DFT results

Task: estimate the r2SCAN+rVV10 result for BaP (space group Pbca) (at 300 K).
Answer: κph 2.4 W/m-K, κ_lat without phonon-isotope scattering 2.4 W/m-K, κ_lat (grain size 100 nm) 1.7 W/m-K, lattice contribution to the thermal diffusivity 2.0 mm²/s, CV 1.21 MJ/(m³ K) and heat-capacity-weighted anharmonic phonon linewidth as a percentage of frequency 1.9

Task: estimate the r2SCAN result for orthorhombic bismuth orthovanadate (at 300 K).
Answer: κph 1.3 W/m-K, κ_lat without phonon-isotope scattering 1.4 W/m-K, κ_lat (grain size 100 nm) 1.3 W/m-K, lattice contribution to the thermal diffusivity 0.56 mm²/s, CV 2.39 MJ/(m³ K) and heat-capacity-weighted anharmonic phonon linewidth as a percentage of frequency 5.7
When BiVO4 (C2/c) is measured, the thermal conductivity is 1.74 W/(m K) (polycrystal, 96% dense, 295 K, laser flash diffusivity with DSC heat capacity).

Task: estimate the r2SCAN result for post-titanite CaGe2O5 (at 600 K).
Answer: κph ∥ a 3.8 W/m-K, b-axis lattice thermal conductivity 5.9 W/m-K and c-axis phonon thermal conductivity kph 5.9 W/m-K

Task: estimate the r2SCAN result for Li4RhSbO6 (space group C2) (at 300 K).
Answer: κph ∥ a 3.9 W/m-K, b-axis lattice thermal conductivity 3.8 W/m-K and c-axis phonon thermal conductivity kph 3.0 W/m-K

Task: estimate the r2SCAN+rVV10 result for Au2SnF8 (space group P-1) (at 300 K).
Answer: κph ∥ a 2.0 W/m-K, b-axis lattice thermal conductivity 1.3 W/m-K and c-axis phonon thermal conductivity kph 1.7 W/m-K

Q: What does r2SCAN+rVV10 give for Al2SeS2 (space group C2/m) (at 300 K)?
A: The κph is 4.4 W/m-K, the κ_lat without phonon-isotope scattering is 4.5 W/m-K, the κ_lat (grain size 100 nm) is 3.5 W/m-K, the lattice contribution to the thermal diffusivity is 2.6 mm²/s, the CV is 1.69 MJ/(m³ K) and the heat-capacity-weighted anharmonic phonon linewidth as a percentage of frequency is 2.2.

Q: What does r2SCAN give for Ti2Pt2AlSb (space group I-42d) (at 600 K)?
A: The κph is 7.3 W/m-K, the κ_lat without phonon-isotope scattering is 7.3 W/m-K, the κ_lat (grain size 100 nm) is 4.1 W/m-K, the lattice contribution to the thermal diffusivity is 3.4 mm²/s, the CV is 2.15 MJ/(m³ K) and the heat-capacity-weighted anharmonic phonon linewidth as a percentage of frequency is 1.2.

Task: estimate the r2SCAN result for SrCoOSe (space group P63mc) (at 600 K).
Answer: κph ∥ a 4.2 W/m-K, b-axis lattice thermal conductivity 4.2 W/m-K and c-axis phonon thermal conductivity kph 2.0 W/m-K

Q: What does r2SCAN+rVV10 give for In2Te2Se (space group Cc) (at 300 K)?
A: The κph ∥ a is 2.0 W/m-K, the b-axis lattice thermal conductivity is 1.3 W/m-K and the c-axis phonon thermal conductivity kph is 2.1 W/m-K.

Task: estimate the r2SCAN result for Sr2RhO4 (space group I41/acd) (at 300 K).
Answer: κph 3.3 W/m-K, κ_lat without phonon-isotope scattering 3.3 W/m-K, κ_lat (grain size 100 nm) 2.5 W/m-K, lattice contribution to the thermal diffusivity 1.3 mm²/s, CV 2.52 MJ/(m³ K) and heat-capacity-weighted anharmonic phonon linewidth as a percentage of frequency 3.2

Q: What does r2SCAN give for ZrPN3 (space group C2/c) (at 600 K)?
A: The κph is 4.5 W/m-K, the κ_lat without phonon-isotope scattering is 4.5 W/m-K, the κ_lat (grain size 100 nm) is 3.5 W/m-K, the lattice contribution to the thermal diffusivity is 1.4 mm²/s, the CV is 3.23 MJ/(m³ K) and the heat-capacity-weighted anharmonic phonon linewidth as a percentage of frequency is 2.9.

Q: What does r2SCAN give for thiogallate-type cadmium aluminum sulfide (at 600 K)?
A: The κph is 3.1 W/m-K, the κ_lat without phonon-isotope scattering is 3.1 W/m-K, the κ_lat (grain size 100 nm) is 1.8 W/m-K, the lattice contribution to the thermal diffusivity is 1.8 mm²/s, the CV is 1.75 MJ/(m³ K) and the heat-capacity-weighted anharmonic phonon linewidth as a percentage of frequency is 2.6.

Q: What does r2SCAN+U give for monoclinic FeNbO4 (space group P2/c) (at 300 K)?
A: The κph ∥ a is 8.6 W/m-K, the b-axis lattice thermal conductivity is 5.6 W/m-K and the c-axis phonon thermal conductivity kph is 9.8 W/m-K.

Task: estimate the r2SCAN+rVV10 result for 1T-hafnium(IV) selenide (at 600 K).
Answer: κph ∥ a 5.4 W/m-K, b-axis lattice thermal conductivity 5.4 W/m-K and c-axis phonon thermal conductivity kph 1.1 W/m-K

Task: estimate the r2SCAN result for Co3MnSe4 (space group P-43m) (at 300 K).
Answer: κph 7.1 W/m-K, κ_lat without phonon-isotope scattering 7.2 W/m-K, κ_lat (grain size 100 nm) 3.8 W/m-K, lattice contribution to the thermal diffusivity 3.9 mm²/s, CV 1.82 MJ/(m³ K) and heat-capacity-weighted anharmonic phonon linewidth as a percentage of frequency 0.85

Q: What does r2SCAN give for La2ZnPtO6 (space group P21/c) (at 600 K)?
A: The κph ∥ a is 2.4 W/m-K, the b-axis lattice thermal conductivity is 2.0 W/m-K and the c-axis phonon thermal conductivity kph is 2.4 W/m-K.

Q: What does r2SCAN give for Cu2FeSiSe4 (space group I-42m) (at 600 K)?
A: The κph ∥ a is 2.8 W/m-K, the b-axis lattice thermal conductivity is 2.8 W/m-K and the c-axis phonon thermal conductivity kph is 2.5 W/m-K.

Q: What does r2SCAN give for AlSnSbO6 (space group P-31c) (at 600 K)?
A: The κph ∥ a is 10 W/m-K, the b-axis lattice thermal conductivity is 10 W/m-K and the c-axis phonon thermal conductivity kph is 11 W/m-K.

Q: What does r2SCAN give for rhodium(III) oxide hydroxide (space group Pmn21) (at 600 K)?
A: The κph is 40 W/m-K, the κ_lat without phonon-isotope scattering is 40 W/m-K, the κ_lat (grain size 100 nm) is 25 W/m-K, the lattice contribution to the thermal diffusivity is 10 mm²/s, the CV is 3.87 MJ/(m³ K) and the heat-capacity-weighted anharmonic phonon linewidth as a percentage of frequency is 1.2.

Q: What does r2SCAN give for CsGdMo2O8 (space group P2/c) (at 600 K)?
A: The κph ∥ a is 0.50 W/m-K, the b-axis lattice thermal conductivity is 0.85 W/m-K and the c-axis phonon thermal conductivity kph is 1.1 W/m-K.

Q: What does r2SCAN+U give for LaMnO4 (space group I41/amd) (at 300 K)?
A: The κph ∥ a is 7.1 W/m-K, the b-axis lattice thermal conductivity is 7.1 W/m-K and the c-axis phonon thermal conductivity kph is 9.9 W/m-K.

Task: estimate the r2SCAN+U result for LiNi2P3O10 (space group P21/m) (at 600 K).
Answer: κph ∥ a 2.9 W/m-K, b-axis lattice thermal conductivity 2.6 W/m-K and c-axis phonon thermal conductivity kph 3.3 W/m-K

Q: What does r2SCAN give for NiSiTe (space group Pca21) (at 300 K) (remark: metallic, and in good metals electrons carry most of the heat; the lattice part leaves out scattering by electrons, so may be too high)?
A: The κph ∥ a is 9.1 W/m-K, the b-axis lattice thermal conductivity is 6.6 W/m-K and the c-axis phonon thermal conductivity kph is 11 W/m-K.

Task: estimate the r2SCAN+rVV10 result for L-SbOF (space group Pnma) (at 300 K).
Answer: κph ∥ a 1.1 W/m-K, b-axis lattice thermal conductivity 6.8 W/m-K and c-axis phonon thermal conductivity kph 1.0 W/m-K